DFT results

Calculations on θ-Al₂O₃ in C2/m (-0.5% uniaxial strain along [010]) with DFT-PBEsol yield a lowest optical phonon at the zone centre (negative if imaginary) of 184.6 cm⁻¹, a mean electronic relative permittivity of 3.201 and a long-wavelength refractive index (mean over directions) of 1.789. Measurements on unstrained Al2O3 (phase not stated) find an electronic permittivity of 3.1 (square of refractive index). Measurements on unstrained Al2O3 (sapphire, R-3c) find a refractive index of 1.77 (visible).
Calculations on TiCoNiZn in F222 with DFT-r2SCAN (remark: doubtful: the average over energy may be far from the value at the Fermi level itself, and can even change the other way) yield a density of states within about 0.4 eV of the Fermi level of 0.527 states/eV per atom.
With rVV10, we obtain for PdSeO₃ in P2₁/m (remark: without LO-TO splitting) a highest zone-center phonon of 708 cm-1.
With SOGGA, we obtain for In₃GaPSb₃ in Pm (+1.5% shear strain between [001] and [010]) (remark: without LO-TO splitting) a highest zone-center phonon of 289 cm-1.
With DFT-HSE06, we obtain for ZrHf₂CuN in P4/mmm a density of states within about 0.2 eV of the Fermi level of 0.319 states/eV per atom, a shear modulus (Hill average) of 104.5 GPa, a Young's modulus (Hill average) of 258.5 GPa, an elastic constant C11 of 339.9 GPa, an elastic constant C12 of 83.10 GPa and an elastic constant C13 of 72.11 GPa.
Calculations on Li6YLuSb4 in C2/m with DFT-PBEsol yield a shear modulus (Hill average) of 35.72 GPa, a Young's modulus (Hill average) of 85.57 GPa, a Poisson's ratio (Hill average) of 0.198, a longitudinal speed of sound in a polycrystal of 4.185 km/s, a transverse speed of sound in a polycrystal of 2.569 km/s and an elastic Debye temperature of 309.6 K.
With DFT-r2SCAN, we obtain for Ga₄CN₂O in I4̄2m a volume of 11.7 Å³/atom.
With TASK, we obtain for MgCd2P2 in P-3m1 a calculated smallest direct gap of 1.865 eV.
With PET-OMat-S (machine-learned potential), we obtain for InHgBi₂P₂ in Pm (on the lattice of InHgBi2As2) (remark: without LO-TO splitting) a highest zone-center phonon of 209 cm-1.
Calculations on Ti₄AlN₂S in P6̄m2 with RPA@r²SCAN yield a formation energy of -1.41 eV/atom.
With DFT-HSE06, we obtain for Ag₂HgGeSe₄ in I4̄ a formation energy of -0.31 eV/atom.
With DFT (LDA), we obtain for W₂MoS₄Se₂ in P6̄m2 a calculated smallest direct gap of 1.170 eV.
Calculations on AgInGeTe₄ in I4̄ with DFT-PBEsol (remark: doubtful) yield a mean electronic relative permittivity of 12.80 and a long-wavelength refractive index (mean over directions) of 3.578.
With DFT-PBEsol, we obtain for InGa₃As₂Sb₂ in R3m (-3% biaxial strain in the (11-20) plane) a lowest optical phonon at the zone centre (negative if imaginary) of 23.99 cm⁻¹.
With Tersoff (force field), we obtain for wurtzite BeO (-1.5% biaxial strain in the (11-20) plane) an energy relative to the unstrained cell of 5.543 meV/atom and a mean in-plane stress, positive in tension of -8.181 GPa.
With DFT-HSE06, we obtain for Ta₂O₅ in Cmmm (at 6 GPa) a volume of 13.4 Å³/atom. Measurements on Ta2O5 (Pmmm) at ambient pressure find a volume of 12.73 Å³/atom (diffraction).